{"compound": "Ti2W2AlC3", "space_group": "P3m1", "system": "+1% biaxial strain in the (0001) plane", "method": "r2SCAN", "density of electronic states g(E) within roughly 0.4 eV on either side of the Fermi level [states/eV per atom]": 0.282, "strain energy per atom [meV/atom]": 3.602, "mean in-plane stress σ∥ (positive = tensile) [GPa]": 4.829}
{"compound": "GaS", "system": "sheet, -0.8% uniaxial strain along a shortest lattice vector", "method": "SCAN", "valence band maximum below the vacuum level [eV]": 6.53}
{"compound": "tetragonal ordered Ge₀.₉Si₀.₁", "space_group": "No. 119", "system": "ε_biax = -2.4% in the (001) plane", "method": "PBEsol", "strain energy per atom [meV/atom]": 11.62, "mean in-plane stress σ∥ (positive = tensile) [GPa]": -3.452}
{"compound": "RbCuAlN2", "space_group": "P-4m2", "system": "+0.5% biaxial strain in the (001) plane", "method": "PET-OMat-S (machine-learned potential)", "strain energy per atom [meV/atom]": 0.386, "mean in-plane stress σ∥ (positive = tensile) [GPa]": 0.722}
{"compound": "cubic Mg₂Si", "method": "PBE", "average volume per atom [Å^3/atom]": 21.4, "lab value": "volume 21.22 Å³/atom (diffraction)"}
{"compound": "monoclinic ordered Ge₀.₇₅Sn₀.₂₅Se₀.₈₇₅Te₀.₁₂₅", "space_group": "No. 6", "system": "+3% (001) biaxial strain, out-of-plane dimension fixed", "method": "r2SCAN", "strain energy per atom [meV/atom]": 6.424, "mean in-plane stress σ∥ (positive = tensile) [GPa]": 1.508}
{"compound": "monoclinic ordered Ge₀.₅Si₀.₅O₂", "space_group": "No. 9", "method": "PBE", "lattice parameter along the a axis [Å]": 5.117, "b lattice parameter [Å]": 8.881, "lattice parameter c [Å]": 8.510, "ρ_calc [g/cc]": 2.830, "lattice parameter β (conventional cell) [deg]": 91.81}
{"compound": "rhombohedral InSb₃S₆", "space_group": "No. 160", "system": "strained +2.25% in shear between [112̄0] and [11̄00]", "method": "PBE+D3(BJ)", "directional harmonic mean hole mass ⟨1/mh*⟩⁻¹ [m_0]": 0.732, "strain energy per atom [meV/atom]": 1.026, "stress in shear [GPa]": 0.624}
{"compound": "hexagonal YSi₂", "space_group": "No. 191", "method": "revTPSS", "density of electronic states g(E) within roughly 0.2 eV on either side of the Fermi level [states/eV per atom]": 0.600, "average band velocity magnitude at EF [10⁵ m/s]": 6.833}
{"compound": "orthorhombic Ga₂AlP₃", "space_group": "No. 44", "method": "mBJ", "calculated Eg^dir [eV]": 2.788}
{"compound": "tetragonal GeAlAsSe", "space_group": "No. 123", "method": "r2SCAN", "density of electronic states g(E) within roughly 0.2 eV on either side of the Fermi level [states/eV per atom]": 0.176, "average band velocity magnitude at EF [10⁵ m/s]": 10.21}
{"compound": "cubic Pb₂ZrNbO₆", "space_group": "No. 225", "method": "PBEsol", "ρ_calc [g/cc]": 8.423, "mean NN distance [Å]": 2.189, "lattice parameter along the a axis [Å]": 8.182, "⟨d⟩ from the Nb site to its 6 NNs [Å]": 2.001}
{"compound": "cubic ordered Sn₀.₇₅Si₀.₂₅C", "space_group": "No. 215", "system": "ε_biax = +1.2% in the (001) plane", "method": "PBE", "calculated VBM–CBM gap [eV]": 1.49}
{"compound": "orthorhombic PtAgCuAl", "space_group": "No. 47", "system": "+0.8% strain applied along the [010] axis", "method": "EAM (force field)", "remark": "doubtful: it relaxed to a cell whose proportions differ from the given one's by over 8%", "strain energy per atom [meV/atom]": 0.277, "σ (uniaxial, tension positive) [GPa]": 0.763}
{"compound": "La4O4SSe", "space_group": "P2/m", "method": "RPBE", "average volume per atom [Å^3/atom]": 21.0}
{"compound": "hexagonal YN", "space_group": "No. 194", "method": "LDA+SOC", "calculated VBM–CBM gap [eV]": 0.61, "lab value": "YN (Fm-3m): band gap 1.5 eV"}
{"compound": "HfW2VO8", "space_group": "P-4m2", "method": "PET-OMat-S (machine-learned potential)", "remark": "doubtful: it relaxed to a cell whose proportions differ from the given one's by over 8%", "lowest zone-center optical phonon frequency (negative if imaginary) [cm⁻¹]": 45.39}
{"compound": "trigonal ordered HgSe₀.₅Te₀.₅", "space_group": "No. 156", "system": "+3% strain applied along the [112̄0] axis", "method": "Stillinger-Weber (force field)", "strain energy per atom [meV/atom]": 3.829, "σ (uniaxial, tension positive) [GPa]": 1.315}
{"compound": "orthorhombic Mg₂Cu₃O₅", "space_group": "No. 44", "method": "BLYP", "density of electronic states g(E) within roughly 0.2 eV on either side of the Fermi level [states/eV per atom]": 0.776}
{"compound": "VN", "space_group": "P63/mmc", "system": "at 9 GPa", "method": "r2SCAN", "DOS at the Fermi level [states/eV per atom]": 0.448}
{"compound": "tetragonal ScHfCu₂", "space_group": "No. 123", "system": "+1% strain applied along the [100] axis", "method": "LDA", "density of electronic states g(E) within roughly 0.2 eV on either side of the Fermi level [states/eV per atom]": 1.056, "strain energy per atom [meV/atom]": 0.175, "σ (uniaxial, tension positive) [GPa]": 0.466}
{"compound": "cubic PtCoSi", "space_group": "No. 216", "method": "SevenNet-l3i5 (machine-learned potential)", "G_VRH [GPa]": 36.65, "Hill-averaged Young's modulus [GPa]": 103.3, "C11 [GPa]": 267.0, "C12 [GPa]": 152.1, "C44 [GPa]": 26.91, "Poisson's ratio νH in the Hill approximation": 0.410}
{"compound": "AuZn2Sn2", "space_group": "Ccc2", "system": "+1.5% uniaxial strain along [010]", "method": "PBE", "lattice parameter along the a axis [Å]": 6.046, "b lattice parameter [Å]": 12.07, "lattice parameter c [Å]": 6.068, "ρ_calc [g/cc]": 8.474, "mean NN distance [Å]": 2.750, "smallest first-neighbour distance of gold [Å]": 2.712}
{"compound": "orthorhombic CuV₂O₅", "space_group": "No. 63", "method": "PBE+U", "magnetization M [μ_B/atom]": 0.12}